DFT results

formula, space group, case, functional, remark, highest phonon wavenumber at q = 0 (without LO–TO splitting) [cm-1], experiment
Heusler TiCo2Al, -, under biaxial strain of +3.6% in the (001) plane, SevenNet-0 (machine-learned potential), without LO-TO splitting, 261, -
monoclinic Au1 O2 Sr1, "C2/m, #12", -, GGA-PBEsol, without LO-TO splitting, 586, -
trigonal C4 Sn2 Ti1 V1, "P3m1, #156", at the lattice parameters of HfTiSn2C4, PET-OMat-S (machine-learned potential), without LO-TO splitting, 597, -
hexagonal Mg3 N2, "P63/mmc, #194", under biaxial strain of +2% in the (0001) plane, GGA-PBEsol, without LO-TO splitting, 689, -
Mg4AuAl, I422, -, PET-OMAD-S (machine-learned potential), without LO-TO splitting, 329, -
monoclinic K2 Mg1 S4 Zr1, "P2/m, #10", -, r²SCAN, without LO-TO splitting, 326, -
Li2MgGeTe4, I-4, +2% biaxial strain in the (001) plane, r²SCAN, without LO-TO splitting, 323, -
rhombohedral Mg1 Te1, "R-3m, #166", uniaxial strain ε = -1% along [11-20], PET-OMat-S+D3(BJ) (machine-learned potential), without LO-TO splitting, 262, -
orthorhombic ordered Al0.8Ga0.2N, "Immm, #71", under biaxial strain of -1.2% in the (001) plane, r2SCAN+D4, without LO-TO splitting, 819, -
orthorhombic Pt1 Te2, "Pnnm, #58", -, optB88-vdW, without LO-TO splitting, 153, -
CsKCaBrI3, Imm2, on the lattice of CsRbCaBrI3, r²SCAN, without LO-TO splitting, 214, -
orthorhombic B4 Nb3, "Immm, #71", -, HSE12s, without LO-TO splitting, 777, -
CsNaCdSnS4, I-4, -, r²SCAN, without LO-TO splitting, 349, -
Zn2GeO4, Imma, on the lattice of Zn2ZrO4, HISS, without LO-TO splitting, 643, unstrained Zn2GeO4 (R-3): highest zone-centre phonon 802 cm⁻¹ (micro-Raman)
Sc2SiGe, Amm2, +1.12% shear strain between [010] and [001], HSE, without LO-TO splitting, 339, -
rhombohedral Hf1 La2 Mg1 O6, "R3, #146", -, GGA-PBEsol, without LO-TO splitting, 703, -
K3Nb2BiO9, P-3m1, -, GGA-PBEsol, without LO-TO splitting, 840, -
hexagonal ordered InTe0.5Se0.5, "P-6m2, #187", -, HSE06+D3, without LO-TO splitting, 216, -
orthorhombic Ga2 N4 Sn1 Zn1, "Pmm2, #25", -, GGA-PBEsol, without LO-TO splitting, 673, -
tetragonal Mn2 Ti1, "I4/mmm, #139", -, GGA-PBEsol, without LO-TO splitting, 327, -
tetragonal Cs1 Na2 Nb1 O4, "I-42m, #121", under biaxial strain of -1% in the (001) plane, HSE, without LO-TO splitting, 833, -
NaCl-type GaN, -, under biaxial strain of -2% in the (111) plane, HSE, without LO-TO splitting, 305, unstrained GaN (F-43m): highest zone-centre phonon 552 cm⁻¹
tetragonal Pb1 Ta2, "I4/mmm, #139", under biaxial strain of -1.2% in the (110) plane, MACE-MPA-0 (machine-learned potential), without LO-TO splitting, 147, -
tetragonal ordered In0.4Ga0.6N, "I-4m2, #119", -, HSE, without LO-TO splitting, 686, -